DFT results

1. RaCaRh2H6 (Fm-3m): r²SCAN bulk resistivity at room temperature 20.0 uOhm cm
2. Na2Ca2N (R-3m): PBEsol bulk resistivity at room temperature 7.7 uOhm cm
3. TaV2 Laves phase (Fd-3m): PBEsol bulk resistivity at room temperature 80.3 uOhm cm
4. CaCu (Cmcm): PBEsol bulk resistivity at room temperature 8.8 uOhm cm
5. Li4IrGe (Immm): r²SCAN bulk resistivity at room temperature 15.2 uOhm cm
6. NaCl-type YBi: r²SCAN bulk resistivity at room temperature 26.6 uOhm cm; vs measured: resistivity = 20 μΩ cm (single crystal, 300 K, four-probe)
7. NaMg3N (P63/mmc): PBEsol bulk resistivity at room temperature 40.5 uOhm cm
8. NaPtP (P213): r²SCAN bulk resistivity at room temperature 46.8 uOhm cm
9. Zr2TlC (P63/mmc): r²SCAN bulk resistivity at room temperature 15.1 uOhm cm
10. half-Heusler MgNiBi: r²SCAN bulk resistivity at room temperature 10.0 uOhm cm
11. K2Li5Sb2 (P-3m1): r²SCAN bulk resistivity at room temperature 43.5 uOhm cm
12. Y2PI2 (P-3m1): PBEsol bulk resistivity at room temperature 28.7 uOhm cm
13. LiNi4Sn5 (P-6m2): PBEsol bulk resistivity at room temperature 10.5 uOhm cm
14. MgNiAl2 (Cmcm): r²SCAN bulk resistivity at room temperature 8.3 uOhm cm
15. SrSnP (P4/nmm): r²SCAN bulk resistivity at room temperature 46.9 uOhm cm
16. ScTaC2 (R-3m): PBEsol bulk resistivity at room temperature 15.8 uOhm cm
17. Sc3Ir3GeP2 (P-62m): r²SCAN bulk resistivity at room temperature 36.3 uOhm cm
18. KBa2Ge2Cl (Cmmm): PBEsol bulk resistivity at room temperature 68.2 uOhm cm
19. Ni2BeSi2 (P-3m1): PBEsol bulk resistivity at room temperature 7.0 uOhm cm
20. Li2PdPb (F-43m): r²SCAN bulk resistivity at room temperature 11.6 uOhm cm
21. La3Ta2N6 (I4/mmm): r²SCAN bulk resistivity at room temperature 51.2 uOhm cm
22. LuPd2Au (I4/mmm): r²SCAN bulk resistivity at room temperature 7.4 uOhm cm
23. MgPd2Cd (P4/mmm): PBEsol bulk resistivity at room temperature 5.1 uOhm cm
24. Y2Al2I (P63/mmc): r²SCAN bulk resistivity at room temperature 28.0 uOhm cm